First-principles data

Ca3Ni2Ga2 (Pbcm)
functional: DFT (r2SCAN)
volume per atom: 20.9 Å³/atom

tetragonal Nd2AlO3N (I4mm)
functional: DFT (r2SCAN)
volume per atom: 12.3 Å³/atom
observed: volume = 12.28 Å³/atom (diffraction)

NZP-type SrTi4(PO4)6
functional: DFT (r2SCAN)
volume per atom: 13.0 Å³/atom

cubic Na2MoO4 (Fd-3m)
functional: DFT (r2SCAN)
volume per atom: 13.3 Å³/atom
observed: volume = 13.50 Å³/atom (298 K, diffraction)

KYTe2 (R-3m)
functional: r²SCAN+rVV10
volume per atom: 35.0 Å³/atom

tetragonal Ag2HgSnS4 (I-42m)
functional: r²SCAN+rVV10
volume per atom: 24.3 Å³/atom

rhombohedral TlYSe2 (R-3m)
functional: r²SCAN+rVV10
volume per atom: 28.6 Å³/atom

monoclinic InNb2O6 (C2/m)
functional: DFT (r2SCAN)
volume per atom: 13.5 Å³/atom

Rb2UF6 (Cmcm)
functional: r²SCAN+U
volume per atom: 17.7 Å³/atom
observed: volume = 17.70 Å³/atom (diffraction)

orthorhombic Ca2HfO4 (Pbam)
functional: DFT (r2SCAN)
volume per atom: 13.1 Å³/atom

monoclinic Sr4PbI4 (C2/m)
functional: r²SCAN+rVV10
volume per atom: 42.4 Å³/atom

Cu3Mg(OH)6Cl2 (P-3m1)
functional: r²SCAN+rVV10
volume per atom: 10.6 Å³/atom
observed: volume = 10.88 Å³/atom (293 K, diffraction)

orthorhombic Ag2SiTe3 (Cmc21)
functional: r²SCAN+rVV10
volume per atom: 29.9 Å³/atom

rock-salt GeSe (Fm-3m)
functional: DFT (r2SCAN)
volume per atom: 22.2 Å³/atom
observed: GeSe (Pnma): volume = 22.57 Å³/atom (diffraction)

orthorhombic PbICl (Pnma)
functional: r²SCAN+rVV10
volume per atom: 30.1 Å³/atom

monoclinic Ba3CoO4 (C2/c)
functional: r²SCAN+U
volume per atom: 18.6 Å³/atom

monoclinic Bi3MnO7 (Pm)
functional: r²SCAN+U
volume per atom: 13.9 Å³/atom

monoclinic GaSi3C3N (Pm)
functional: DFT (r2SCAN)
volume per atom: 10.5 Å³/atom

MnRhTiSe4 (Cm)
functional: DFT (r2SCAN)
volume per atom: 19.8 Å³/atom

orthorhombic GaAlO3 (Pna21)
functional: DFT (r2SCAN)
volume per atom: 9.6 Å³/atom

monoclinic SrV6O11 (Cc)
functional: r²SCAN+U
volume per atom: 10.6 Å³/atom
observed: SrV6O11 (P63/mmc): volume = 10.70 Å³/atom (diffraction)

trigonal In2HfF6 (P-3m1)
functional: r²SCAN+rVV10
volume per atom: 20.1 Å³/atom

Zn3N2 (Ia-3)
functional: DFT (r2SCAN)
volume per atom: 11.5 Å³/atom

orthorhombic Ca2MgAsP (Cmc21)
functional: DFT (r2SCAN)
volume per atom: 24.5 Å³/atom

tetragonal ThOS (P4/nmm)
functional: DFT (r2SCAN)
volume per atom: 17.9 Å³/atom
observed: volume = 17.66 Å³/atom (diffraction)

rhombohedral Bi2SnTe4 (R-3m)
functional: r²SCAN+rVV10
volume per atom: 34.1 Å³/atom

monoclinic AgSnO(PO4) (C2/c)
functional: DFT (r2SCAN)
volume per atom: 12.4 Å³/atom

rhombohedral Ba2BiTaO6
functional: DFT (r2SCAN)
volume per atom: 15.8 Å³/atom

orthorhombic Ag3SbS4 (Pmn21)
functional: DFT (r2SCAN)
volume per atom: 24.2 Å³/atom

Hf3SnO8 (P2)
functional: DFT (r2SCAN)
volume per atom: 12.2 Å³/atom

trigonal W3Te4Se2 (P3m1)
functional: r²SCAN+rVV10
volume per atom: 24.6 Å³/atom

hexagonal MoTe2 (P-6m2)
functional: r²SCAN+rVV10
volume per atom: 26.1 Å³/atom
observed: MoTe2 (P63/mmc): volume = 24.96 Å³/atom (diffraction)